First-principles data

Within DFT (PBEsol), MgS in P6_3mc is found to have a V/N of 22.5 Å3/atom. In experiments on MgS (Fm-3m), the volume is 17.61 Å³/atom (diffraction).
Within HSEsol, a (001) film of AlTaO4 (about 10 Å thick, with Se for the outermost O) is found to have a calculated minimum direct band gap of 2.199 eV.
Within hybrid DFT (HSE06), an IIn(001) slab in Cmcm (11.7-Å-thick slab) is found to have a calculated minimum direct band gap of 1.978 eV.
Zn(Ga) (5-fold site) in Ga3PtY in I-4m2 (1/15 substitution) was studied in DFT-LDA, where its average DOS within approximately ±0.4 eV of the Fermi level equals 0.421 states/eV per atom.
Ag substituting for Mg (10-fold site) in Mg4AlSb in R-3m (1 in 16) was studied in DFT (PBE), where its average DOS within approximately ±0.4 eV of the Fermi level equals 0.219 states/eV per atom.
Within DFT (PBE), Vac(C)× (site 1 of 8) in C2SiTi in P3m1 (48-atom supercell) is found to have a mean outward relaxation of the nearest neighbours around the defect of -0.032 Å and a largest displacement of a host atom of 0.088 Å.
Within DFT (PBEsol), a GaS4V(110) slab in Cmcm (5.6-Å-thick slab) is found to have a surface formation energy of 0.79 J/m².
Within DFT (PBE), F(O) in t-HfO2 (12.5% F-doped, under -3% (001) epitaxial strain) (remark: doubtful) is found to have a cell length c of 5.250 Å and a change in cell volume per atom of -1.724 %.
Al2NP in P3m1 was studied in hybrid DFT (HSE06), where its calculated largest energy gap near the Fermi level equals 0.226 eV and its calculated E_gap (HOMO-LUMO) equals 0.226 eV.
Within DFT (PBEsol), CdZnSSe in P3m1 is found to have a lattice parameter a of 4.047 Å and a cell length c of 6.649 Å.
C4HfTa3 in R-3m was studied in DFT (PBE), where its lattice parameter a equals 3.191 Å and its cell length c equals 31.30 Å.
Ge5Si3 in Cm was studied in r²SCAN0, where its calculated largest energy gap near the Fermi level equals 1.515 eV and its calculated E_gap (HOMO-LUMO) equals 1.515 eV.
A nanosheet of O3Sn2Zn in P2_1/m (1-layer slab) was studied in PBE+D3(BJ), where its energy of cleavage equals 0.34 J/m².
Within SCAN, N2TiZr in Cmmm is found to have an average DOS within approximately ±0.4 eV of the Fermi level of 0.393 states/eV per atom.
a GeTeZr(100) slab in P4/nmm (11.6-Å-thick slab) was studied in LAK (remark: doubtful: it includes the strain energy of another functional's geometry), where its surface formation energy equals 1.02 J/m².
In2Se4Zn in Aem2 was studied in PET-MAD-S 1.6+D3(BJ) (machine-learned potential), where its V/N equals 26.8 Å3/atom. Measurements on In2Se4Zn (I-4) find a volume of 26.60 Å³/atom (diffraction).
AlGaInO6Sc in R3 was studied in MACE-MPA-0 (machine-learned potential), where its bulk modulus B equals 183 GPa.
Ge substituting for B in Li3BN2 in P42/mnm (1 in 4) was studied in DFT (r2SCAN), where its ΔE_sub equals 4.68 eV.
Within r²SCAN+D3(BJ)-ATM, W(Na) in AuNa2 in I4/mcm (1/16 substitution) is found to have an average DOS within approximately ±0.4 eV of the Fermi level of 0.354 states/eV per atom.
Within DFT (r2SCAN), Nb2PdS6 in C2/m (remark: doubtful: it includes the strain energy of another functional's geometry) is found to have a ΔE_f of -0.93 eV/atom.
Within HSE06@PBE, a Cd4SSe3(010) slab in Cm (8.7-Å-thick slab) is found to have a calculated electronic band gap of 2.33 eV.
Within PET-MAD-S 1.6+D3(BJ) (machine-learned potential), bulk Janus 3R-MoSSe is found to have a ΔE_f of -0.91 eV/atom.
a hexagonal Li3P(11-20) slab in P6_3/mmc (6.3-Å-thick slab) was studied in DFT (r2SCAN), where its EA equals 2.90 eV.
Within DFT (r2SCAN), Vac(Ge)× (site 14 of 15) in Ge15Si in Pm (32-atom supercell) is found to have a calculated E_gap (HOMO-LUMO) of 0.000 eV.
Within DFT (r2SCAN), the (11-20) surface of Cd2PI in P3m1 (8.7 Å film) is found to have a ⟨d_NN⟩ of 2.579 Å, a z_max − z_min of the slab's atomic positions of 7.285 Å and a closest atom–atom distance of 2.434 Å.
A (10-10)-oriented slab of PdTe2 (thickness of about 11 Å, with substitution of the outermost Te by Se) was studied in WC, where its average DOS within approximately ±0.2 eV of the Fermi level equals 0.525 states/eV per atom.
Within PET-OMat-S (machine-learned potential), the (11-20) surface of ScTlS2 in P63/mmc (5.6 Å film) is found to have a surface formation energy of 0.54 J/m².
Se(Sn)× in GeSSeSn in R3m (28-atom supercell) was studied in DFT-LDA, where its calculated E_gap (HOMO-LUMO) equals 0.000 eV.
Within DFT (PBEsol), CdIn4O8Zn in F-43m is found to have a V/N of 13.5 Å3/atom.
Within r²SCAN+SOC, Vac(Cu)× (6-fold site) in AuBe5-type Cu5Lu (24-atom simulation cell, Cu-rich chemical potentials) (remark: doubtful: it includes the strain energy of another functional's geometry) is found to have a formation energy of 1.08 eV.
BaPd2PSb in P4mm was studied in DFT (PBE), where its V/N equals 23.8 Å3/atom.
Within rev-vdW-DF2, a (001)-oriented slab of O3PdSr2 (~13 Å thick) is found to have an EA of 2.80 eV.